Calculated properties

Formula & Space group & System & Theory & Remark & Result & experimental value \\
\hline
Zn₆AuMn & P4/mmm & ferromagnetic & PBEsol & - & unit cell dimension a 3.917 Å; c-axis lattice parameter 7.253 Å; ρ_calc 9.614 g/cm^3; average nearest-neighbor distance 2.643 Å & - \\
C10H8Cl2CuI2N2 & P-1 & +0.5% uniaxial strain along [100] & r2SCAN+D3(BJ) & - & unit cell dimension a 4.057 Å; cell length b 8.327 Å; c-axis lattice parameter 10.08 Å; ρ_calc 2.693 g/cm^3; average nearest-neighbor distance 1.342 Å; shortest bond length from C to its first coordination sphere 1.081 Å & C10H8Cl2CuI2N2 (P-1): a = 4.01, b = 8.489, c = 10.14 Å (single crystal, 120 K, single-crystal X-ray diffraction, on the paper's own axes) \\
Sn7Si2C3 & P3m1 & at 6 GPa & r2SCAN & - & unit cell dimension a 3.231 Å; c-axis lattice parameter 25.91 Å; ρ_calc 6.543 g/cm^3; average nearest-neighbor distance 2.317 Å; shortest bond length from Sn to its first coordination sphere 2.076 Å; maximum distance from Sn to its first-shell neighbors 3.550 Å & - \\
Y₅LaAs₆ & C2/m & (010) biaxial strain, ε = -1% & r2SCAN & - & unit cell dimension a 7.143 Å; cell length b 12.57 Å; c-axis lattice parameter 7.143 Å; ρ_calc 5.673 g/cm^3; average nearest-neighbor distance 2.893 Å; shortest bond length from As to its first coordination sphere 2.858 Å & - \\
V₂TaSi₆ & C222 & (001) biaxial strain, ε = +1.5% & r2SCAN & - & unit cell dimension a 4.725 Å; cell length b 8.107 Å; c-axis lattice parameter 6.371 Å; ρ_calc 6.143 g/cm^3; average nearest-neighbor distance 2.491 Å; shortest bond length from Ta to its first coordination sphere 2.591 Å & - \\
Ca6SnSiNF & F-43m & - & r2SCAN & - & unit cell dimension a 9.656 Å; ρ_calc 3.101 g/cm^3; average nearest-neighbor distance 2.566 Å & - \\
Pt₂Mg₄YSr & Amm2 & uniaxial [100] strain of +2% & r2SCAN & - & unit cell dimension a 8.432 Å; cell length b 4.171 Å; c-axis lattice parameter 10.56 Å; ρ_calc 5.935 g/cm^3; average nearest-neighbor distance 2.818 Å; shortest bond length from Y to its first coordination sphere 2.975 Å & - \\
NbNO₂F₆ & C2/m & at 1 gigapascals & HSE06+D3 & doubtful: two programs disagree under rev-vdW-DF2 & unit cell dimension a 8.868 Å; c-axis lattice parameter 5.018 Å & - \\